Crystal & Space group & Case & Theory & Remark & Result & expt. \\
\hline
YNiNS & R-3m & - & rVV10 & without LO-TO splitting & ω_max(Γ) 557 cm^-1 & - \\
AlB2 & P6/mmm & +2.4% uniaxial strain along [11-20], other dimensions held & DFT-HSE06 & - & computed E_gap 0.00 eV & - \\
ordered Cd0.5Hg0.5S & R3m & at 4.5 GPa & DFT-r2SCAN & without LO-TO splitting & ω_max(Γ) 319 cm^-1 & - \\
Sr3Co2O6 & I4/mmm & - & PBEsol+DMFT & - & maximum dynamically screened moment of a d shell in the paramagnetic state 3.611 μ_B; largest instantaneous d-shell magnetic moment 3.656 μ_B & - \\
tetragonal silver gallium sulfide & - & - & PBEsol+SOC & without LO-TO splitting & ω_max(Γ) 352 cm^-1 & highest zone-centre phonon = 368 cm⁻¹ (a transverse E mode) \\
CrGa2Se4 & P-3m1 & - & LDA+U & - & magnetization M 0.55 μB per atom & - \\
TiSiO4 & Cmmm & - & DFT-r2SCAN & - & electron effective mass m* 0.92 m0 & - \\
Ag2CdGeTe2Se2 & C2 & -1.5% biaxial strain in the (100) plane & DFT-HSE06 & - & computed E_g^dir 0.752 eV; energy difference ΔE with respect to the unstrained lattice 1.971 meV atom⁻¹; mean in-plane stress (negative in compression) -0.729 GPa & - \\
HfPt2S2Se4 & P3m1 & - & optB88-vdW & - & computed E_gap 0.23 eV & - \\
ordered Cd0.2Hg0.4Zn0.4Se & R3m & - & DFT (LDA) & - & computed E_gap 0.00 eV & - \\
TiPdPtAu & I-4m2 & - & EAM (force field) & - & bulk elastic modulus 172 GPa & - \\
Hf2RuCu & Fm-3m & - & PET-OMat-S (machine-learned potential) & - & lowest zone-center optical phonon frequency (negative if imaginary) 101.7 cm^-1 & - \\
ordered Al2Se1.5S1.5 & Cm & +0.5% uniaxial strain along [001] & PET-OMAD-S+D3(BJ) (machine-learned potential) & without LO-TO splitting & ω_max(Γ) 501 cm^-1 & - \\
AcCuOTe & P4/nmm & - & vdW-DF2 & - & lowest zone-center optical phonon frequency (negative if imaginary) -43.99 cm^-1 & - \\
BaSrMgTe3 & Cmcm & - & DFT-PBEsol & - & electron effective mass m* 0.39 m0 & - \\
SrIn2 & I41/amd & - & r2SCAN+SOC & - & density of electronic states g(E) within roughly 0.2 eV on either side of the Fermi level 0.540 states/eV per atom & - \\
Zr2Fe & Cmcm & - & DFT (LDA) & - & density of electronic states g(E) within roughly 0.2 eV on either side of the Fermi level 0.887 states/eV per atom; largest on-site spin moment 0.001 μ_B & - \\
CaMo2O4 & I41/amd & +3.6% uniaxial strain along [100] & DFT-PBEsol & without LO-TO splitting & ω_max(Γ) 588 cm^-1 & - \\
AgIn2AsS2 & I-4m2 & - & DFT-PBEsol & - & elastic tensor component C44 23.94 GPa; ν_VRH 0.358; polycrystalline longitudinal elastic wave velocity v_l 4.035 km/s; v_t (polycrystal) 1.897 km/s; Debye temperature derived from elastic moduli 216.5 K & - \\
GaBNP & P3m1 & -3% biaxial strain in the (10-10) plane & DFT-HSE06 & - & computed E_g^dir 1.449 eV & - \\
MoRh2Al & P4/mmm & - & DFT-HSE06 & - & computed E_gap 0.00 eV & - \\
ordered Ge2.5Sn0.5N4 & R-3m & - & DFT-PBEsol & doubtful & directionally averaged hole effective mass (harmonic mean) 0.810 m0 & - \\
Rb2Na2Mg3ZnAs4 & Fmm2 & - & DFT-PBEsol & - & electron effective mass m* 0.10 m0 & - \\
Ti4IrCu & P4/mmm & - & DFT-HSE06 & - & elastic tensor component C33 190.1 GPa; elastic tensor component C44 99.82 GPa; ν_VRH 0.281; polycrystalline longitudinal elastic wave velocity v_l 5.769 km/s; v_t (polycrystal) 3.183 km/s; Debye temperature derived from elastic moduli 425.1 K & - \\